crystal	symmetry	system	theory	remark	result	measured
Ag3Sc2Ba	P4/mmm	-	DFT-HSE06	-	B0 54 GPa	-
LuCo4Ga	F-43m	-	DFT-HSE06	-	density of states within about 0.2 eV of the Fermi energy 0.329 states/eV per atom; spin polarization near the Fermi level 18.68 %; highest spin moment of any atom 2.040 μ_B	-
chalcopyrite CdSnAs2	I-42d	-	mBJ	-	calculated E_gap 0.33 eV	band gap = 0.26 eV (chalcopyrite, 298 K)
TaPd	P4/nmm	-	r2SCAN+SOC	-	density of states within about 0.2 eV of the Fermi energy 0.516 states/eV per atom; average vF 4.623 10⁵ m/s	-
CuYSe2	P3m1	-	PET-OMAD-S (machine-learned potential)	-	formation energy -1.23 eV per atom	-
Mg2SCl2	P-3m1	-	rev-vdW-DF2	-	mean atomic volume 20.3 A^3/atom	-
Y2ZnCu2Se5	Cm	-	MACE-MPA-0 (machine-learned potential)	-	formation energy -0.94 eV per atom	-
PbNa2I4	Cmmm	under biaxial strain of +2.4% in the (001) plane, other dimensions fixed	DFT-PBEsol	-	static dielectric constant 10.3	-
AgCu3	P-6m2	-	WC	-	formation energy 0.11 eV per atom	-
Gd3Na2InS6	C2/m	-	B3PW91	-	highest spin moment of any atom 6.854 μ_B	-
CaZnSn	P63mc	at 1 GPa	DFT-r2SCAN	-	density of states within about 0.2 eV of the Fermi energy 0.085 states/eV per atom	-
Gd2Mn2Si5Ge	Amm2	-	DFT-PBEsol	-	mean atomic volume 16.3 A^3/atom	-
Rb2TeS2	Cmc2_1	ε_biax = +2% in the (001) plane	B3PW91	-	calculated E_gap 2.35 eV	-
ScCuSi	P63/mmc	-0.8% biaxial strain in the (0001) plane	PET-MAD-S 1.6 (machine-learned potential)	-	lowest optical-branch frequency at the BZ center (negative for an imaginary mode) -112.1 cm⁻¹	-
Y2H2SeS3	Pm	uniaxial ε_[010] = +1.5%, ε⊥ = 0	HSE06+D3(BJ)	-	lowest optical-branch frequency at the BZ center (negative for an imaginary mode) 56.56 cm⁻¹	-
ZrCu2P2	P-3m1	-	DFT-r2SCAN	-	unit-cell edge length a 3.801 Å; lattice parameter c 6.157 Å; density 6.042 g/cm³; mean NN distance 2.373 Å	-
La4Se3O4	Amm2	-2.4% biaxial strain in the (010) plane, other dimensions held	r2SCAN+D3(BJ)	-	calculated E_gap 1.49 eV	unstrained La4Se3O4 (Amm2): band gap = 1.89 eV (diffuse reflectance)
PdIr2Zr	P4/mmm	keeping the ZrIr2Ni lattice	DFT-r2SCAN	-	density of states within about 0.2 eV of the Fermi energy 0.550 states/eV per atom; average vF 5.595 10⁵ m/s; direction-averaged ωp 5.941 eV; ωp (basal plane) 6.197 eV; free-carrier plasma energy in the c direction 5.393 eV; product of resistivity and electron mean free path, averaged over directions 9.047 10⁻¹⁶ Ω m²	-
CuPtMo6	Pm-3	-	PET-OMAD-S (machine-learned potential)	without LO-TO splitting	highest-frequency Γ mode without LO–TO splitting 258 cm⁻¹	-
MgBaOS	P6_3mc	-	SevenNet-l3i5 (machine-learned potential)	without LO-TO splitting	highest-frequency Γ mode without LO–TO splitting 599 cm⁻¹	-
AlSc2N3	Immm	uniaxial ε_[010] = +3.6%, ε⊥ = 0	DFT-HSE06	-	calculated E_gap 1.64 eV	-
SnZn2SiAs4	I-42m	pressure: 0.5 GPa	DFT-HSE06	-	calculated Eg^dir 0.771 eV	-
ZnCuY2As2O2	P-4m2	ε_biax = +0.8% in the (110) plane	DFT-PBEsol	-	mean atomic volume 16.5 A^3/atom	-
ZnBe3Te4	P-43m	-	DFT-PBEsol	-	mean atomic volume 23.5 A^3/atom	-
ZnTi3N	P6_3/mmc	-	DFT-r2SCAN	-	density of states within about 0.2 eV of the Fermi energy 0.366 states/eV per atom	-
Ti2WHfC4	Pmmm	-	DFT-r2SCAN	-	density of states within about 0.2 eV of the Fermi energy 0.317 states/eV per atom	-
ZnCs2Cl3F2	Amm2	-	DFT-r2SCAN	-	calculated E_gap 0.00 eV	-
Bi3Ba2	C2/m	-	DFT-HSE06	-	density of states within about 0.4 eV of the Fermi energy 0.345 states/eV per atom	-
ZnCuZr2	P4/mmm	-	DFT-PBEsol	-	B0 123 GPa	-
W2Ti2Te5Se3	Pm	-	optB88-vdW	-	formation energy -0.52 eV per atom	-
Ta6GaSi	Pm-3	-	DFT-PBEsol	-	density 14.80 g/cm³; mean NN distance 2.607 Å; unit-cell edge length a 5.101 Å; avg. NN distance at the Ta site (14 neighbors) 2.964 Å	-
IrMn2Ge	P4/mmm	-	DFT-HSE06	-	net spin moment 1.95 Bohr magnetons per atom	-